{"formula": "calcite-type SrCO3", "sg": "R-3c", "xc": "MACE-MPA-0 (machine-learned potential)", "volume per atom [Å^3/atom]": 14.8, "experimental value": "SrCO3 (Pnma): volume = 12.95 Å³/atom (diffraction)"}
{"formula": "MnNb2Ta", "sg": "Immm, No. 71", "xc": "DFT (LDA)", "formation energy [eV per atom]": -0.03}
{"formula": "orthorhombic magnesium silicon nitride", "sg": "Pna2_1, No. 33", "case": "biaxially strained by +1.6% in the (001) plane", "xc": "DFT-r2SCAN", "unit-cell edge length a [Å]": 5.356, "unit cell dimension b [Å]": 6.557, "lattice parameter c [Å]": 4.939, "mass per unit volume [g/cm3]": 3.079, "average nearest-neighbour interatomic distance [Å]": 1.833, "d_min(Si–first shell) [Å]": 1.739, "experimental value": "MgSiN2 (Pna21): a = 5.271, b = 6.469, c = 4.984 Å (10 K, time-of-flight neutron powder diffraction, on the paper's own axes); unstrained MgSiN2 (Pna21): density = 3.12 g/cm³ (X-ray density, X-ray powder diffraction)"}
{"formula": "BiCa2ScO6", "sg": "R3, No. 146", "case": "[0001], [11-20] shear strain component = +1.12%", "xc": "DFT-PBEsol", "calculated smallest direct gap [eV]": 2.358}
{"formula": "ZnGeTe2", "sg": "P3m1, No. 156", "xc": "DFT-HSE06", "calculated smallest direct gap [eV]": 1.944}
{"formula": "wurtzite gallium(III) nitride", "case": "uniaxially strained by -1.2% along [11-20]", "xc": "DFT-PBEsol", "E(ε) − E(0) [meV per atom]": 1.523, "axial stress under uniaxial loading (tensile positive) [GPa]": -3.512}
{"formula": "ScSbO4", "sg": "Cmmm", "xc": "DFT-PBEsol", "transverse wave speed cT in a polycrystalline solid [km s⁻¹]": 4.156, "elastic Debye temperature θD [K]": 604.3}
{"formula": "ordered Zn0.25Cd0.75S0.25Se0.5Te0.25", "sg": "Cm, No. 8", "case": "uniaxially strained by +1% along [010]", "xc": "Stillinger-Weber (force field)", "lowest q = 0 optical phonon frequency ν_opt (minus sign if imaginary) [1/cm]": 66.69}
{"formula": "PtTiGe", "sg": "P-6m2, No. 187", "xc": "OFR2", "formation energy [eV per atom]": -0.77}
{"formula": "ordered In0.5Ga0.5S", "sg": "P2_1/m, No. 11", "case": "biaxially strained by +2.4% in the (010) plane", "xc": "DFT-r2SCAN", "calculated band-gap energy [eV]": 1.25}
{"formula": "Al4CuIr2Mo", "sg": "P4mm, No. 99", "xc": "DFT-PBEsol", "second-order elastic constant C13 [GPa]": 160.0, "second-order elastic constant C33 [GPa]": 225.4, "second-order elastic constant C44 [GPa]": 129.8, "highest spin moment of any atom [μ_B]": 0.326, "Poisson's ratio (Voigt–Reuss–Hill average)": 0.318, "polycrystalline P-wave velocity [km s⁻¹]": 5.492}
{"formula": "RhV", "sg": "Cmmm, No. 65", "xc": "PET-OMAD-S (machine-learned potential)", "formation energy [eV per atom]": -0.40}
{"formula": "MgCdSi2P4", "sg": "I-4", "case": "+1.2% biaxial strain in the (001) plane", "xc": "DFT-HSE06", "calculated smallest direct gap [eV]": 2.001, "E(ε) − E(0) [meV per atom]": 1.821, "mean biaxial stress (tension positive) [GPa]": 1.141}
{"formula": "BiAg5F8", "sg": "C2/m, No. 12", "xc": "DFT-r2SCAN", "lowest q = 0 optical phonon frequency ν_opt (minus sign if imaginary) [1/cm]": -44.15, "orientationally averaged electronic relative permittivity εr,∞": 3.314, "orientationally averaged refractive index in the long-wavelength limit": 1.821}
{"formula": "antiferrodistortive strontium titanium oxide", "case": "uniaxially strained by -1% along [100]", "xc": "DFT-PBEsol", "lowest q = 0 optical phonon frequency ν_opt (minus sign if imaginary) [1/cm]": -82.94, "orientationally averaged electronic relative permittivity εr,∞": 6.322, "orientationally averaged refractive index in the long-wavelength limit": 2.514, "experimental value": "unstrained SrTiO3 (Pm-3m): refractive index = 2.409 (single crystal, at 589 nm, Verneuil boule); unstrained SrTiO3 (perovskite, Pm-3m): electronic permittivity = 5.2"}
{"formula": "V2MgS6", "sg": "C2/m, No. 12", "case": "biaxially strained by +3% in the (001) plane", "xc": "DFT-r2SCAN", "lowest q = 0 optical phonon frequency ν_opt (minus sign if imaginary) [1/cm]": 78.62}
{"formula": "PbSn5As6", "sg": "Cm, No. 8", "case": "fixed Sn5GeAs6 cell", "xc": "rVV10", "remark": "without LO-TO splitting", "highest-frequency Γ mode without LO–TO splitting [1/cm]": 211}
{"formula": "Sc2RuPt", "sg": "P4/mmm", "xc": "DFT-HSE06", "remark": "without LO-TO splitting", "highest-frequency Γ mode without LO–TO splitting [1/cm]": 351}
{"formula": "ordered K0.5Rb0.5AlS2", "sg": "Pm, No. 6", "xc": "DFT-HSE06", "formation energy [eV per atom]": -1.42}
{"formula": "HgAg2GeS3Se", "sg": "Cm, No. 8", "xc": "DFT (LDA)", "volume per atom [Å^3/atom]": 22.5}
{"formula": "SnCdSeTe", "sg": "P4mm", "xc": "DFT-PBEsol", "density of electronic states g(E) within roughly 0.2 eV on either side of the Fermi level [states/eV per atom]": 0.220, "average Fermi velocity [10⁵ m/s]": 6.092, "Voigt–Reuss–Hill shear modulus [GPa]": 18.76, "polycrystalline Young's modulus (Hill) [GPa]": 49.57, "Poisson's ratio (Voigt–Reuss–Hill average)": 0.321, "polycrystalline P-wave velocity [km s⁻¹]": 3.250}
{"formula": "AlAuNb", "sg": "P6_3/mmc, No. 194", "xc": "DFT-PBEsol", "density of electronic states g(E) within roughly 0.2 eV on either side of the Fermi level [states/eV per atom]": 0.667, "Voigt–Reuss–Hill shear modulus [GPa]": 77.10, "polycrystalline Young's modulus (Hill) [GPa]": 201.3, "second-order elastic constant C11 [GPa]": 290.0, "second-order elastic constant C12 [GPa]": 143.2, "second-order elastic constant C13 [GPa]": 114.4}
{"formula": "AlCo2Ge", "sg": "P4/mmm, No. 123", "case": "fixed Co2AlSi cell", "xc": "LAK", "density of electronic states g(E) within roughly 0.2 eV on either side of the Fermi level [states/eV per atom]": 0.241, "average Fermi velocity [10⁵ m/s]": 7.149, "spin polarisation in the vicinity of the Fermi level [%]": 42.66, "highest spin moment of any atom [μ_B]": 0.782}
{"formula": "InAl3AsBi3", "sg": "Amm2, No. 38", "case": "fixed InAl3AsSb3 cell", "xc": "HISS+SOC", "remark": "doubtful: the gap is so narrow that the bands may be crossed or inverted", "calculated smallest direct gap [eV]": 0.096}